| Crystal | Symmetry | System | Functional | Result | observed |
|---|---|---|---|---|---|
| RbGaF4 | P4/mmm | - | HSE06 | calculated direct band gap 8.181 eV | - |
| In6WO12 | R-3 | -3% biaxial strain in the (0001) plane | HSE06 | calculated direct band gap 3.836 eV | - |
| CaZn4O5 | C2/m | - | r2SCAN | calculated direct band gap 2.112 eV | - |
| CdZn3S3Te | Cm | +3% uniaxial strain along [100], other dimensions held | HSE06 | calculated direct band gap 1.046 eV; energy relative to the unstrained structure 6.367 meV/atom; longitudinal stress in uniaxial tension (+) or compression (−) 2.846 GPa | - |
| Li2AgInCl6 | R3 | - | r2SCAN | calculated direct band gap 2.789 eV | - |
| AgPbSeF | P4/nmm | -1.5% biaxial strain in the (001) plane, other dimensions held | HSE06 | calculated direct band gap 2.464 eV | - |
| In3GaP4 | Amm2 | on the lattice of In3GaAs4 | HSE06 | calculated direct band gap 0.836 eV | In0.75Ga0.25P (P63mc): band gap 1.6 eV (nanostructure, 10 K, photoluminescence assigned to band-to-band emission) |
| BeMgCd2Te4 | P-42m | +1.6% biaxial strain in the (001) plane, other dimensions held | DD-r²SCANH | calculated direct band gap 2.614 eV | - |